DFT results

Within MACE-MPA-0 (machine-learned potential), tetragonal Cu3Mn2 (No. 139) (under uniaxial strain of -1% in the [100] direction) is found to have an average volume per atom of 13.1 Å³/atom.

Within CHGNet 0.3.0+D3(BJ) (machine-learned potential), BiTaTe4 (Pmn21) (+0.8% biaxial strain in the (001) plane) is found to have an average volume per atom of 30.0 Å³/atom.

Within PBEsol, rocksalt SSn is found to have a ρ_calc of 5.284 g cm⁻³, a ⟨d_NN⟩ of 2.872 Å, a lattice parameter a of 5.744 Å and a ⟨d⟩ from the Sn site to its 6 NNs of 2.872 Å. Measurements on SSn (Fm-3m) find a = 5.8 Å (NaCl type, 298 K). Measurements on SSn (orthorhombic, Pnma) find a density of 5.08 g/cm³.

cubic GeTe (No. 225) was studied in PBEsol, where its average volume per atom equals 25.7 Å³/atom. As measured, GeTe (Fm-3m) has a volume of 27.16 Å³/atom (diffraction).

ScInN2 (Cm) was studied in PET-OMAD-S (machine-learned potential), where its G_Hill equals 109.2 GPa and its aggregate Young's modulus Y (VRH) equals 272.7 GPa.

anti-CdI2-type CTa2 was studied in r²SCAN, where its average volume per atom equals 13.8 Å³/atom. In experiments on it, the volume is 13.77 Å³/atom (293 K, diffraction).

Within r²SCAN, monoclinic Na2O4SiZn (No. 7) ((001) in-plane biaxial strain of +2.4%, no out-of-plane cell relaxation) is found to have an average of the two in-plane principal stresses (tension taken as positive) of 3.704 GPa.

orthorhombic ordered Ta0.5Nb0.5O2 (No. 65) (6 GPa) was studied in PBE, where its density of electronic states g(E) within roughly 0.2 eV on either side of the Fermi level equals 0.494 states/eV per atom.

Within PBEsol, tetragonal Hf2O8SiTi (No. 119) (+1.2% [110]/[001] shear strain) is found to have a m_e* of 1.67 m0.

Within PBE, trigonal FeNi5 (No. 164) (8 GPa) is found to have a magnetic moment of 0.93 μB per atom.

Within TPSS, orthorhombic ordered AlP0.5As0.5 (No. 46) is found to have a m_e* of 0.30 m0.

Within optB88-vdW, Al2InGaSe6 (P-3m1) is found to have a formation energy of -0.62 eV/atom.